DFT results

compound; space group; theory; result; expt.
Pd3Si; Pnma, No. 62; BEEF-vdW; "unit-cell edge length a 5.934 Å; b-axis lattice constant 7.674 Å; length of lattice vector c 5.324 Å"; a = 5.735, b = 7.555, c = 5.26 Å (diffraction, on the paper's own axes)
B2 IrAl; Pm-3m, No. 221; r2SCAN+rVV10; unit-cell edge length a 2.986 Å; a = 2.985 Å (B2)
rutile-type cobalt difluoride; -; AM05; "unit-cell edge length a 4.668 Å; length of lattice vector c 3.135 Å"; a = 4.7, c = 3.19 Å (rutile)
potassium hexaboride; Pm-3m, No. 221; LAK; unit-cell edge length a 4.224 Å; a = 4.233 Å (cubic)
scheelite calcium tungsten oxide; -; AM05; "unit-cell edge length a 5.246 Å; length of lattice vector c 11.333 Å"; a = 5.25, c = 11.4 Å (scheelite)
bcc barium metal; -; vdW-DF3-opt2; unit-cell edge length a 4.892 Å; a = 5.02 Å (bcc, 298 K)
CsCl-type thallous bromide; -; SCAN; unit-cell edge length a 3.976 Å; a = 3.97 Å (cubic)
thallium tetrathiophosphate; Pnma, No. 62; r2SCAN-L; "unit-cell edge length a 8.915 Å; b-axis lattice constant 11.002 Å; length of lattice vector c 9.130 Å"; a = 8.733, b = 10.849, c = 8.959 Å (diffraction, on the paper's own axes)
D88 pentatitanium trisilicide; -; r2SCAN0; "unit-cell edge length a 7.397 Å; length of lattice vector c 5.101 Å"; a = 7.448 Å (Mn5Si3 type)
Sc5Pb3; P63/mcm, No. 193; HSEsol; "unit-cell edge length a 8.418 Å; length of lattice vector c 6.118 Å"; a = 8.467, c = 6.158 Å (diffraction)
L21 Pd2ZrSn; -; DFT (r2SCAN); unit-cell edge length a 6.595 Å; a = 6.561 Å (cubic MnCu2Al-type full Heusler, 300 K, powder XRD)
BaFeF4; Cmc21, No. 36; PBE+U; "unit-cell edge length a 4.312 Å; b-axis lattice constant 15.279 Å; length of lattice vector c 5.859 Å"; a = 4.24, b = 14.873, c = 5.834 Å (diffraction, on the paper's own axes)
antifluorite Rb2O; Fm-3m; revTPSS; unit-cell edge length a 6.786 Å; a = 6.71 Å (fluorite)
PtTe; R-3m; vdW-DF3-opt2; "unit-cell edge length a 3.988 Å; length of lattice vector c 20.134 Å"; a = 3.963, c = 19.983 Å (ZrCl type, monoclinic structure described in idealised rhombohedral symmetry, hexagonal axes)
Na2MnGe2Se6; I4/mcm, No. 140; SCAN; "unit-cell edge length a 7.821 Å; length of lattice vector c 19.043 Å"; a = 7.772, c = 19.077 Å (153 K, diffraction)
red bronze KMo3O9; -; rev-vdW-DF2; "unit-cell edge length a 14.422 Å; b-axis lattice constant 7.701 Å; length of lattice vector c 6.400 Å; angle β between lattice vectors a and c 92.52 deg"; -